* Pb$_{2}$HfTiO$_{6}$ (I4mm, #107), -1% (100) biaxial strain: r2SCAN computed band gap E$_{g}$ 2.65 eV
* GeSi$_{2}$O$_{6}$ (C2, #5), uniaxial [001] strain of -1%: rigid-ion Morse (force field) cell volume per atom 13.6 Å^3/atom
* CuAl$_{4}$ (Ccce, #68): LDA computed band gap E$_{g}$ 0.00 eV
* InCuO (C2/c): r2SCAN E$_{form}$ -0.54 eV atom⁻¹
* 2H-AlN: PBEsol elastic tensor component C$_{33}$ 355.6 GPa, elastic tensor component C$_{44}$ 111.7 GPa, Poisson's ratio from the Hill-averaged bulk and shear moduli 0.253, H$_{V}$ (empirical estimate) 18.09 GPa, speed of sound (longitudinal, polycrystalline) 10.55 km/s, polycrystalline shear wave velocity 6.068 km/s; vs expt.: C33 = 395 GPa (hexagonal, single crystal, 298 K), C44 = 125 GPa (wurtzite, 298 K), Poisson's ratio = 0.238 (ceramic), Knoop hardness = 12 GPa (295 K), longitudinal speed of sound = 10.92 km/s (single crystal, average of measured single-crystal elastic constants), transverse speed of sound = 6280 m/s, or 6.28 km/s (ceramic)
* InAlAsSb (R3m, #160): PBEsol ρ 4.931 g/cm³, avg. NN distance r$_{NN}$ 2.609 Å, cell parameter a 4.304 Å, cell length c 21.32 Å, average In-site bond length (4 nearest neighbors) 2.711 Å
* Na2CdSe2 (Ibam), on the lattice of Na2ZnSe2: PBE0@PBE computed smallest direct gap 3.035 eV
* CuCl$_{2}$ (P2$_{1}$/c, #14): PBE+D3(BJ) E$_{form}$ -0.51 eV atom⁻¹; vs expt.: CuCl2 (C2/m): formation enthalpy = -220.1 kJ/mol (298 K)